The (11-20) surface of 9R-zinc monosulfide (R3m, rhombohedral) (film 3.7 angstroms in thickness) was studied in GGA-PBE, where its surface energy equals 0.38 J/m2. Within r²SCAN, trigonal intermetallic FeCoNi (P3m1, trigonal) is found to have a net magnetic moment of 1.76 μB/atom. Measurements on Fe0.3333Co0.3333Ni0.3333 (alloy, Fm-3m) find a saturation moment per atom of 1.7 μB (5 K, SQUID magnetometry). The (001) surface of monoclinic Al$_{2}$Si$_{2}$O$_{7}$ (C2/c, monoclinic) (film 4.4 angstroms in thickness) was studied in HSE06@PBE, where its electron affinity equals 2.10 eV. Within vdW-DF-cx, a neutral Te vacancy (site 1 of 4) in WMo3Te8 (P-6m2) (36-atom cell) is found to have a calculated widest gap near the Fermi level of 0.314 eV and a calculated gap between filled and empty levels of 0.314 eV.